Calculations on NaFeO2 (C2/m) with r2SCAN yield a max. atomic spin moment ms of 4.078 μ_B. Experiment gives NaFeO2 (β, Pna21) an ordered moment of 4.2 μB (for Fe, 290 K).
With PBEsol, we obtain for Mo3W2 (R-3m, #166) (at 10 GPa) a volumetric change of -3.359 %.
Calculations on Se4SiSn (C2, #5) with SevenNet-l3i5 (machine-learned potential) (remark: without LO-TO splitting) yield a highest-frequency Γ mode without LO–TO splitting of 413 cm⁻¹.
With PBE, we obtain for orthorhombic tridymite (silicon dioxide) (C222_1, #20) (-0.8% uniaxial strain along [100]) an elastic strain energy of 0.184 meV atom⁻¹ and a stress along the uniaxial loading direction (positive for tension) of -0.481 GPa.
Calculations on N5Sc4Y (C2/m, #12) with PBEsol yield a volume per atom of 11.8 Å^3/atom.
Calculations on O4TiZr (R-3m, #166) (at 10 GPa) with r2SCAN yield a volumetric change of -3.522 %.
Calculations on Ti3Mn3InSb (Amm2) with r2SCAN (remark: doubtful) yield a magnetic moment of 0.74 μB/atom.
With PBEsol, we obtain for a 2D sheet of MoS6V2 (on the lattice of W2MoS6) a DOS within ~0.2 eV of EF of 0.430 states/eV per atom.
With MACE-MPA-0 (machine-learned potential), we obtain for Pb2SSe (P4/mmm, #123) an enthalpy of formation of -0.55 eV/atom.
With PBE+D3(BJ), we obtain for ReSTe (P-3m1, #164) a volume per atom of 19.8 Å^3/atom. Experiment gives ReSTe (F-43m) a volume of 21.19 Å³/atom (diffraction).
Calculations on Nb2O10PTa (Pm, #6) (on the lattice of TaNb2VO10) with HSE06 yield a computed band gap Eg of 2.52 eV.
With r2SCAN, we obtain for FeLi2Te2 (P-4m2, #115) (remark: not the ground state) a magnetic moment of 0.80 μB/atom.